- Pb4SSe2Te [I-42m]: r2SCAN meta-GGA (remark: doubtful) hole mass (harmonic mean over directions) 0.573 m_e
- Au2HgMg3 [P4/mmm, no. 123]: PET-OMat-S (machine-learned potential) bulk modulus 59 GPa
- GdSbSO2 [Cm, no. 8]: DFT (PBEsol) largest spin moment on one atom 6.772 μB
- Ga4Mn3PdY2 [P-4m2, no. 115]: PET-OMat-S (machine-learned potential) shear modulus (Hill average) 25.13 GPa, Young's modulus (Hill average) 65.82 GPa, elastic constant C11 75.92 GPa, elastic constant C12 54.28 GPa, elastic constant C13 45.62 GPa, elastic constant C33 76.71 GPa
- Ti2ReGa2 [P4/mbm]: vdW-DF3-opt1 volume 15 Å³/atom
- Al4CoCu2 [P4/mmm, no. 123]: MACE-MPA-0 (machine-learned potential) (remark: without LO-TO splitting) highest zone-center phonon 346 cm-1
- PbCo2La2Ge3Si2 [C2, no. 5]: r2SCAN meta-GGA density of states within about 0.4 eV of the Fermi level 0.368 states/eV per atom
- AuAgRb2Cs2P2 [C2, no. 5], +3.6% shear, axes [010] and [100]: PBEsol+D3(BJ) electron effective mass 0.46 m_e
- BaZrAs2 [P63/mmc]: OFR2 density of states within about 0.2 eV of the Fermi level 0.178 states/eV per atom
- In7P6Sb [R3m, no. 160]: mBEEF (remark: doubtful: it includes the strain energy of another functional's geometry) formation energy -0.3 eV/atom
- Cs4SrCaMg2Bi4 [Ama2]: r2SCAN meta-GGA calculated band gap 1.1 eV
- Ni4HfS4 [I-42m, no. 121]: r2SCAN meta-GGA volume 16 Å³/atom
- WNbB2 [Amm2, no. 38]: DFT (PBEsol) calculated band gap 0.0 eV
- C6Br3F3 [C2/c, no. 15]: r2SCAN0 calculated band gap 5.0 eV
- Ga5InFe2Y8 [I4/mmm, no. 139], lattice fixed to that of Sc8Fe2InGa5: DFT (PBEsol) density of states within about 0.4 eV of the Fermi level 0.552 states/eV per atom
- Sb2S2Se [Immm, no. 71]: HSE06 hybrid DFT calculated band gap 0.3 eV [experimental value: Sb2S2Se (alloy, Pnma): band gap = 1.42 eV (film, optical transmission)]
- Cu2MgSiTe3S [Pc, no. 7]: r2SCAN meta-GGA median energy of the optical transitions 4.503 eV
- GaCrB2O6 [R-3, no. 148], 120° spiral magnetic order: AM05 largest spin moment on one atom 2.400 μB, energy relative to the parallel start 0.935 meV per Cr atom
- GeSSe, free-standing 2D crystal: r2SCAN meta-GGA (remark: doubtful) electron affinity 5.9 eV
- SrAgPb [P-62m]: HSE12s calculated band gap 0.0 eV
- CdGdCsSe3 [Cmcm, no. 63]: r2SCAN meta-GGA volume 33 Å³/atom [experimental value: volume = 31.48 Å³/atom (153 K, diffraction)]
- PbTlCl3 [Pnma, no. 62]: PET-MAD-S 1.6 (machine-learned potential) formation energy -1.3 eV/atom
- Fe6Si [R-3m, no. 166], pressurized to 2.5 GPa: DFT (PBEsol) calculated band gap 0.0 eV
- GaAg2PdSc4 [R-3m, no. 166]: DFT (PBEsol) bulk modulus 98 GPa
- Pb2Sn2SSe3 [P3m1, no. 156], pressurized to 4.5 GPa: PBE0 calculated band gap 1.5 eV
- Ir9FeV2 [P4/mmm, no. 123]: DFT (PBEsol) (remark: not the ground state) elastic constant C13 233.2 GPa, elastic constant C33 554.8 GPa, elastic constant C44 264.9 GPa, largest spin moment on one atom 2.742 μB, Poisson's ratio (Hill average) 0.235, longitudinal speed of sound in a polycrystal 5.742 km/s
- KRuBi2O6 [R3], -3.6% biaxial strain in the (0001) plane: DFT (PBEsol) (remark: doubtful) energy relative to the unstrained cell 22.30 meV/atom
- Sn3WS7Te [Pm, no. 6]: r2SCAN+rVV10 calculated band gap 0.0 eV
- PdCs2Te2 [Immm, no. 71]: SevenNet-l3i5+D3(BJ) (machine-learned potential) (remark: without LO-TO splitting) highest zone-center phonon 171 cm-1
- Ta5Mn3 [P4/mmm]: PET-OMat-S (machine-learned potential) volume 15 Å³/atom
- SnZnAg2STe3 [Cm, no. 8], (001) plane strained biaxially by +2%: DFT (PBEsol) lattice constant a 8.621 Å, lattice constant b 8.844 Å, lattice constant c 7.441 Å, density 5.826 g/cm³, mean distance to the nearest neighbour 2.530 Å, shortest distance from Zn to its first shell of neighbours 2.368 Å
- TiCaK2Se4 [P-1, no. 2], P-1-ordered: DFT (PBEsol) volume 26 Å³/atom